We ran Boltzmann equation in r²SCAN on rhombohedral Al2SrAs2O7 [R32] and found that its share of the lattice thermal conductivity that is tunnelling between modes at 300 K by the Boltzmann equation in r2SCAN is 5.00 %, its ratio of the best direction's lattice thermal conductivity to the worst's at 300 K by the Boltzmann equation in r2SCAN is 1.42, its lattice thermal conductivity in its worst direction at 300 K by the Boltzmann equation in r2SCAN is 3.43 W/(m K), its mean width of the phonons, as a share of their frequency, in r2SCAN at 300 K is 1.8 % and its mean lattice thermal conductivity at 300 K by the Boltzmann equation in r2SCAN is 4.38 W/(m K).

We ran derived from AMSET without the carriers' screening of phonons (r²SCAN's bands fitted to HSE06's, with spin-orbit coupling), and from the phonons' Boltzmann equation (r²SCAN) on Sr3P2 [I-42d] and found that its peak figure of merit with electrons at 600 K for the lattice scaled from 300 K is 0.1.

When V2WMo [Fm-3m] is calculated with r²SCAN, from the optical spectrum, the plasma energy of the free electrons is 7.75 eV.

We ran DFT (r2SCAN) on rhombohedral MnGe2Te4 [R-3m] and found that its net magnetic moment is 0.00 μB/atom.

We ran r²SCAN+rVV10 on cubic Cd8Te7S [F-43m] and found that its net magnetic moment is 0.00 μB/atom.

When CdGeO3 ilmenite [R-3] is calculated with rev-vdW-DF2, the volume is 11.6 Å³/atom. Experimentally, CdGeO3 (C2/c) has a volume of 13.41 Å³/atom (diffraction).

We ran hybrid DFT (HSE06) on trigonal GeSiO4 [P3121] and found that its calculated least direct gap is 6.55 eV.

When CdGaSbTe [R3m] is calculated with AMSET without the carriers' screening of phonons (r²SCAN's bands fitted to HSE06's, with spin-orbit coupling), the share of polar phonons in the pure crystal's scattering of holes at 600 K is 89 %, the ratio of the best axis's peak power factor with holes at 600 K by AMSET to the worst axis's at that doping is 1.3, the peak power factor with holes at 600 K by AMSET along the best axis is 23.3 μW/(cm K²), the conductivity with 10¹⁹ holes per cm³ at 600 K by AMSET is 130 S/cm and the mobility with 10¹⁹ holes per cm³ at 600 K by AMSET is 81 cm²/(V s).

We ran DFT (r2SCAN) on monoclinic TiSi2O6 [C2/c] and found that its bulk modulus is 114 GPa.

When monoclinic In2HgCu2S5 [Cm] is calculated with hybrid DFT (HSE06), the net magnetic moment is 0.00 μB/atom.

We ran r²SCAN+rVV10 on the (015) surface of K3In4Bi4 [Immm] and found that its surface energy is 0.44 J/m2.

We ran Boltzmann equation in r²SCAN on rhombohedral AlGaAsP [R3m] and found that its share of the lattice thermal conductivity that is tunnelling between modes at 300 K by the Boltzmann equation in r2SCAN is 0.00 %, its ratio of the best direction's lattice thermal conductivity to the worst's at 300 K by the Boltzmann equation in r2SCAN is 1.14, its lattice thermal conductivity in its worst direction at 300 K by the Boltzmann equation in r2SCAN is 45.46 W/(m K), its mean width of the phonons, as a share of their frequency, at 300 K by the Boltzmann equation in r2SCAN is 0.50 % and its mean lattice thermal conductivity in r2SCAN at 300 K is 49.7 W/(m K).

When Cu2BeSnS4 [I-4] is calculated with DFT (r2SCAN), the density is 4.33 g/cm³, the energy above competing phases is 15 meV/atom and the cohesive energy is 3.95 eV/atom.

When the orthorhombic ZnGeN2(320) surface is calculated with DFT (r2SCAN) (remark: may be polar), the surface energy is 1.99 J/m2.

We ran HSE06 with independent particles, at long wavelengths on trigonal CrNaRbO4 [P31c] and found that its long-wave birefringence by independent particles on HSE06's bands is 0.008 and its long-wave refractive index by independent particles on HSE06's bands is 1.73.

We ran DFT (r2SCAN) on chalcopyrite CdSiAs2 and found that its electron-phonon coupling λ with 0.1 holes per atom in r2SCAN is 0.55, its logarithmic mean energy of the phonons that couple with 0.1 holes per atom in r2SCAN is 11.7 meV, its superconducting temperature by anisotropic theory with 0.1 holes per atom in r2SCAN is 2.3 K and its superconducting temperature with 0.1 holes per atom in r2SCAN is 2.0 K.

We ran r²SCAN+rVV10 on the monoclinic ZrCu2Te3(20-1) surface [C2/m] and found that its surface energy is 0.33 J/m2.

We ran r²SCAN with the coupling to phonons on ZrCu2Zn [Fm-3m] and found that its Sommerfeld coefficient γ in r2SCAN, with any correction for spin-orbit coupling is 3.94 mJ/(mol K²).

When trigonal Sn4SbSe7 [P-3m1] (spin-orbit: if heavy) is calculated with Eliashberg theory (on r²SCAN's linear response, with PBEsol's spin-orbit correction), the coherence length without defects in r2SCAN, with any correction for spin-orbit coupling is 14 nm, the spread of the superconducting gap over the Fermi surface in r2SCAN, with any correction for spin-orbit coupling is 50 % and the product of λ and the phonons' mean square energy in r2SCAN, with any correction for spin-orbit coupling is 127 meV².

We ran DFT (r2SCAN) on hexagonal Fe3Sc2Si [P63/mmc] and found that its bulk modulus is 126 GPa.

When monoclinic PtKCs6 [C2/c] is calculated with isotropic Eliashberg theory in r²SCAN, the superconducting temperature by isotropic Eliashberg theory is 0.0 K.

When NdGaO3 [Pnma] is calculated with r²SCANh, the density is 7.58 g/cm³ and the energy above competing phases is -2 meV/atom. Measurements on it find a density of 7.57 g/cm³ (orthorhombic, single crystal).

When monoclinic HfGe2O6 [C2/c] (wavelength: 155, thickness: 2000, diameter: 50, bias: 3, gap: HSE06, bands: semilocal) is calculated with AMSET (on r²SCAN's bands), the mobility of electrons in the photodiode is 46.6 cm²/(V s) and the mobility of holes in the photodiode is 2.9 cm²/(V s).

We ran DFT (r2SCAN) on the omega-Al7Cu2Ir(113) surface and found that its surface energy is 1.45 J/m2.